DFT results

## antimony sulfoiodide [C2/m, #12], As_S defect, on 1 of 12 sublattice sites
DFT-LDA results
calculated largest gap near EF: 0.946 eV
calculated energy of the lowest unoccupied state relative to the highest occupied state: 0.000 eV
expt.: undoped SbSI (phase not stated): band gap 1.79 eV (indirect forbidden, powdered single crystals, diffuse reflectance)

## MgZn3W4O16 [P2, #3]
HSE06 hybrid DFT results
calculated largest gap near EF: 4.590 eV
calculated energy of the lowest unoccupied state relative to the highest occupied state: 4.590 eV

## Cu2SiS3 [Cmc2_1, #36]
r2SCAN+SOC results
calculated largest gap near EF: 1.518 eV
calculated energy of the lowest unoccupied state relative to the highest occupied state: 1.518 eV
expt.: Cu2SiS3 (Cc): band gap 2.56 eV (powder)

## Ga8TeSe5S2 [P3m1, #156], V_S[0] defect (site 2 of 2), 48 atoms per supercell
r2SCAN+rVV10 results
calculated largest gap near EF: 0.283 eV
calculated energy of the lowest unoccupied state relative to the highest occupied state: 0.283 eV

## YRhF6 [R-3]
vdW-DF results
calculated largest gap near EF: 2.088 eV
calculated energy of the lowest unoccupied state relative to the highest occupied state: 2.088 eV

## ordered Ba0.5Ca0.5Te2 [P4/nbm, #125], Na_Ca defect, on 1 of 8 sublattice sites
r2SCAN meta-GGA results
calculated largest gap near EF: 0.532 eV
calculated energy of the lowest unoccupied state relative to the highest occupied state: 0.000 eV

## Bi2SSe2 [C2/m]
DD-r2SCANH results
calculated largest gap near EF: 0.955 eV
calculated energy of the lowest unoccupied state relative to the highest occupied state: 0.955 eV

## monoclinic ZrO2 [P21/c]
DFT-LDA results
calculated largest gap near EF: 3.544 eV
calculated energy of the lowest unoccupied state relative to the highest occupied state: 3.544 eV
expt.: band gap 5.5 eV

## InGa3P4 [Amm2], N substituting for P (next to 4 Ga), 1 in 16
r2SCAN+SOC results
calculated largest gap near EF: 0.528 eV
calculated energy of the lowest unoccupied state relative to the highest occupied state: 0.528 eV

## In3GaP3Sb [Amm2, #38]
HSE06 hybrid DFT results
calculated largest gap near EF: 0.866 eV
calculated energy of the lowest unoccupied state relative to the highest occupied state: 0.866 eV

## NaCaClBr2 [Cmcm, #63], I_Br defect, on 1 of 12 sublattice sites
LAK results
calculated largest gap near EF: 4.646 eV
calculated energy of the lowest unoccupied state relative to the highest occupied state: 4.646 eV

## tetragonal zinc orthotitanate
evGW0@r2SCAN results
calculated largest gap near EF: 5.186 eV
calculated energy of the lowest unoccupied state relative to the highest occupied state: 5.186 eV
expt.: Zn2TiO4 (cubic inverse spinel, Fd-3m): optical gap 3.44 eV (direct Tauc plot, phase assigned within multiphase powder, diffuse reflectance Tauc plot)

## calcium stannate [R-3, #148], S_O defect, on 1 of 24 sublattice sites
HSE06 hybrid DFT results
calculated largest gap near EF: 4.104 eV
calculated energy of the lowest unoccupied state relative to the highest occupied state: 4.104 eV
expt.: undoped CaSnO3 (R-3): band gap 4.4 eV (powder, optical absorption)

## CaY2ZrO6 [R3, #146], La_Y defect (site 2 of 2), on 1 of 8 sublattice sites
DFT-LDA results
calculated largest gap near EF: 4.491 eV
calculated energy of the lowest unoccupied state relative to the highest occupied state: 4.491 eV

## monoclinic Y2MnNiO6 [C2/m], neutral manganese antisite on the yttrium site, supercell of 40 atoms
HISS results
calculated largest gap near EF: 3.198 eV
calculated energy of the lowest unoccupied state relative to the highest occupied state: 3.198 eV
total magnetic moment per cell: 24 μB
maximum local spin moment: 3.549 μB
expt.: undoped Y2MnNiO6 (monoclinic B-site ordered double perovskite, P21/c): band gap 1.68 eV (ceramic, UV-visible absorption)

## YScIn2N4 [P4mm, #99], Hg_In defect (site 1 of 2), on 1 of 8 sublattice sites
DD-RSH-CAM results
remark: doubtful: a hybrid seldom loses a moment, so this one has probably kept a false state from its start
calculated largest gap near EF: 0.900 eV
calculated energy of the lowest unoccupied state relative to the highest occupied state: 0.000 eV
total magnetic moment per cell: 0.000 μB
maximum local spin moment: 0.000 μB